First-principles data

We ran PBEsol on Ti3MoSi3Ge in Pm (-2% uniaxial strain along [100]) (remark: doubtful: it relaxed to a cell whose proportions differ from the given one's by over 8%) and found that its volume is 14 Å³/atom. We ran HSE06@PBE on a sheet of GaSe (gallium selenide) (+1% uniaxial strain along a shortest lattice vector) and found that its calculated smallest direct gap is 2.793 eV. When Li6SiWS8 in P-42m is calculated with PBE, the bulk modulus is 10 GPa. When LaAu3InAl intermetallic in P2/m is calculated with PET-OMat-S (machine-learned potential), the energy of formation is -0.6 eV/atom. When Ca2SiO4 in P21/c is calculated with PBEsol, the volume is 13 Å³/atom. Experimentally, it has a volume of 12.33 Å³/atom (diffraction). We ran LDA on CdI2-type VTe2 (+2% uniaxial strain along [0001]) and found that its volume is 24 Å³/atom. When unstrained VTe2 (C2/m) is measured, the volume is 24.47 Å³/atom (diffraction). When Pb2Ti2P3F3 in Pmmm (-4.5% biaxial strain in the (001) plane) is calculated with SevenNet-0 (machine-learned potential), the volume is 17 Å³/atom. We ran LDA on Ga4N3As in P3m1 (+1.5% uniaxial strain along [1-100]) and found that its volume is 13 Å³/atom.